Benchmark for C13H15ClO7 (P1)

Volume: calculated: r2SCAN+rVV10 8.95 Å³/atom | measured: 9.43 Å³/atom (293 K, diffraction)